{"compound": "Cl2 Pb2 Te1", "space_group": "R-3m", "method": "r²SCAN+rVV10", "remark": "without LO-TO splitting", "highest Γ-point phonon frequency [cm⁻¹]": 177}
{"compound": "C2 Nb3 P2 Zr1", "space_group": "P3m1", "system": "on the lattice of TiNb3C2P2", "method": "HSE", "calculated VBM–CBM gap [eV]": 0.00}
{"compound": "ordered Mg₀.₅Cd₀.₅Se", "space_group": "P-4m2", "system": "+1.5% biaxial strain in the (100) plane, other dimensions held", "method": "HISS", "calculated VBM–CBM gap [eV]": 2.60}
{"compound": "Al2 La2 S3 Se1", "space_group": "Pm", "method": "DFT-LDA", "remark": "doubtful: it includes the strain energy of another functional's geometry", "E_f [eV/atom]": -1.53}
{"compound": "Lu1 N6 Y5", "space_group": "C2/m", "method": "PET-MAD-S 1.6 (machine-learned potential)", "softest optical mode frequency at q = 0 (negative if unstable) [cm⁻¹]": 118.8, "mean κ_lat (T = 300 K) [W/m·K]": 11.17, "average lattice thermal conductivity of the isotopically pure crystal at room temperature [W/m·K]": 11.17}
{"compound": "beta-ZrSi", "space_group": "Cmcm", "system": "+1.2% uniaxial strain along [010]", "method": "HISS", "mean atomic volume [Å3/atom]": 17.5, "observed": "unstrained ZrSi (Cmcm): volume 17.49 Å³/atom (diffraction)"}
{"compound": "TaAu5", "space_group": "C2/m", "method": "EAM (force field)", "remark": "doubtful: it relaxed to a cell whose proportions differ from the given one's by over 8%", "mean atomic volume [Å3/atom]": 17.4}
{"compound": "C1 Si5", "space_group": "I-4m2", "system": "+1.5% biaxial strain in the (001) plane", "method": "OFR2", "density of states within about 0.2 eV of the Fermi energy [states/eV per atom]": 0.035, "energy difference ΔE with respect to the unstrained lattice [meV/atom]": 4.423, "mean in-plane stress σ_∥ (positive = tensile) [GPa]": 3.008}
{"compound": "Al2 Mg6 N1", "space_group": "Fm-3m", "method": "GGA-PBEsol", "softest optical mode frequency at q = 0 (negative if unstable) [cm⁻¹]": 112.0}
{"compound": "Ag1 Pd1 Y2", "space_group": "P4/mmm", "method": "DFT-LDA", "density of states within about 0.2 eV of the Fermi energy [states/eV per atom]": 0.781}
{"compound": "As1 Na2 Se4 Tl1", "space_group": "I-42m", "method": "DFT-LDA", "E_f [eV/atom]": -0.47}
{"compound": "Au1 Bi1 O6 Sr2", "space_group": "C2/m", "system": "+0.8% biaxial strain in the (010) plane", "method": "r²SCAN", "energy difference ΔE with respect to the unstrained lattice [meV/atom]": 0.924, "mean in-plane stress σ_∥ (positive = tensile) [GPa]": 1.220}
{"compound": "Ba1 Nb1 O7 Sr1 Ta1", "space_group": "P1", "method": "r²SCAN", "mean atomic volume [Å3/atom]": 19.0}
{"compound": "Cd2 P1 Pb1 Sb3 Sn1", "space_group": "P1", "method": "PET-OMat-S (machine-learned potential)", "mean atomic volume [Å3/atom]": 34.3}
{"compound": "Br1 Cl1 Lu1 Sc1 Te2", "space_group": "Pmm2", "system": "+3% biaxial strain in the (001) plane, other dimensions held", "method": "HISS", "calculated VBM–CBM gap [eV]": 1.93}
{"compound": "Ga1 Ir3 La2", "space_group": "R-3m", "method": "SCAN+rVV10", "density of states within about 0.2 eV of the Fermi energy [states/eV per atom]": 0.478}
{"compound": "Cl2 Cs2 Ge1 I2", "space_group": "I4/mmm", "method": "r²SCAN", "E_f [eV/atom]": -1.53}
{"compound": "Ag2 Co1 O4 Si1", "space_group": "I-42m", "method": "LDA+U+SOC", "net magnetization [μB/atom]": 0.37}
{"compound": "Al3 Ga1 La1", "space_group": "I4mm", "method": "GGA-PBEsol", "bulk modulus K [GPa]": 77}
{"compound": "Hg1 Li2 Mg1 N2", "space_group": "R3m", "method": "r²SCAN", "E_f [eV/atom]": -0.26}
{"compound": "B1 K1 N2 Na2", "space_group": "I4/mmm", "method": "GGA-PBEsol", "E_f [eV/atom]": -0.54}
{"compound": "cobalt monogermanide", "space_group": "Pnma", "system": "on the lattice of CoSi", "method": "PBEsol+DMFT", "calculated VBM–CBM gap [eV]": 0.00, "observed": "unstrained CoGe (P213): band gap 0 eV (metallic, no gap)"}
{"compound": "As1 Ga1 N3 Sb3", "space_group": "P3m1", "method": "PET-OMAD-S (machine-learned potential)", "mean atomic volume [Å3/atom]": 18.8}
{"compound": "Al2 Mg1 Se4", "space_group": "I-42m", "method": "r²SCAN", "E_f [eV/atom]": -1.15}